DFT results

[DFT (PBE)] rhombohedral ordered In0.5Al0.5Bi [R-3m]: cell volume per atom = 29.2 Å^3/atom
[LAK] ceria (CeO2) [Fm-3m], +1.5% biaxial strain in the (111) plane: calculated energy gap = 2.11 eV; vs observed: unstrained CeO2 (fluorite, Fm-3m): band gap = 3.2 eV (single crystal, UV-visible absorption)
[DFT (PBEsol)] orthorhombic CGeSi [Imma]: crystallographic density D_x = 4.255 g/cm3, mean distance to the closest neighbouring atom = 2.027 Å, a-axis lattice constant = 3.138 Å, lattice constant b = 3.711 Å, lattice constant c = 15.12 Å, average C-site bond length (4 nearest neighbors) = 1.937 Å
[AM05] monoclinic Rb2GeS3 [C2/m], ε_biax = +1.5% in the (001) plane: strain energy E_s = 1.426 meV/atom, average of the two in-plane principal stresses (tension taken as positive) = 0.414 GPa